Sc3CoIn2 [P4/mmm] (+1.2% biaxial strain in the (110) plane) was studied in HSE06, where its net magnetic moment equals 0.12 μB/atom.

Within WC, Fe2Ga [I4/mcm, tetragonal] is found to have a net magnetic moment of 1.54 μB/atom.

Within PBEsol+SOC, IrPt5Ni3 [P31m, trigonal] is found to have a net magnetic moment of 0.35 μB/atom.

Within HSE06, PdRuF6 [R-3, rhombohedral] ((0001) biaxial strain, ε = -1%) is found to have a net magnetic moment of 0.50 μB/atom.

RuCuBi2O6 [R3, rhombohedral] (pressure: 4 GPa) was studied in optPBE-vdW (remark: not the ground state), where its net magnetic moment equals 0.28 μB/atom.

Li3RhO4 [Cmmm] (-2% biaxial strain in the (010) plane) was studied in GGA-PBEsol, where its net magnetic moment equals 0.00 μB/atom.

CrNi5 [P-62m, hexagonal] was studied in LDA (VWN), where its net magnetic moment equals 0.00 μB/atom.

Within r²SCAN, Cs2NiF5 [P4/mmm, tetragonal] (-3.6% axial strain in the [001] direction) is found to have a net magnetic moment of 0.00 μB/atom.

paramontroseite vanadium dioxide ((010) biaxial strain, ε = -2.4%) was studied in optB86b-vdW+SOC, where its net magnetic moment equals 0.33 μB/atom.

Within GGA-PBEsol, CdCrF6 [R-3, rhombohedral] (cell parameters taken from ZnCrF6) is found to have a net magnetic moment of 0.25 μB/atom.

MnCr2Se4 [P-1, triclinic] was studied in SCAN+rVV10, where its net magnetic moment equals 0.00 μB/atom.

Within LDA (VWN), Ti3Mn2Fe [P4/mmm, tetragonal] ((001) biaxial strain, ε = -1.5%) is found to have a net magnetic moment of 0.00 μB/atom.

Within LDA, Heusler TiCo2Ge (under biaxial strain of +2% in the (110) plane, other dimensions fixed) is found to have a net magnetic moment of 0.41 μB/atom. Measurements on unstrained TiCo2Ge (L2_1 Heusler, Fm-3m) find a saturation moment per atom of 0.485 μB (5 K, SQUID magnetometry).

RhNi2Sn [P4/mmm, tetragonal] was studied in HSE06, where its net magnetic moment equals 0.29 μB/atom.

Within BEEF-vdW, CoNiF2Br2 [Pm, monoclinic] is found to have a net magnetic moment of 0.83 μB/atom.

Within LDA (VWN), Mn2FeSn [F-43m, cubic] is found to have a net magnetic moment of 1.90 μB/atom. In the lab, Mn2FeSn (alloy, P63/mmc) shows a saturation moment per atom of 1.045 μB (5 K, neutron powder diffraction).

Within r²SCAN, NbCoNiAl [F-43m, cubic] (pressure: 1.5 GPa) is found to have a net magnetic moment of 0.41 μB/atom.

Cu2AlGa3O8 [R-3m, rhombohedral] was studied in AM05+SOC, where its net magnetic moment equals 0.14 μB/atom.

barium iron tantalate [Fm-3m, cubic] was studied in GGA-PBEsol (remark: not the ground state), where its net magnetic moment equals 0.50 μB/atom.

WFe2Ni [P4/mmm, tetragonal] (pressure: 7.5 GPa) was studied in GGA-PBEsol, where its net magnetic moment equals 0.00 μB/atom.

Within r²SCAN+SOC, Co2PtNiAl2 [P4mm, tetragonal] is found to have a net magnetic moment of 0.26 μB/atom.

Within SOGGA11-X, MnHgCl2 [C2/m, monoclinic] is found to have a net magnetic moment of 0.00 μB/atom.

Nb10FeRe [I4/mmm, tetragonal] was studied in r²SCAN, where its net magnetic moment equals 0.05 μB/atom.

Within HISS, Ni6Au3Zn2Cu [C2/m] (remark: doubtful: the cell isn't fully relaxed) is found to have a net magnetic moment of 0.49 μB/atom.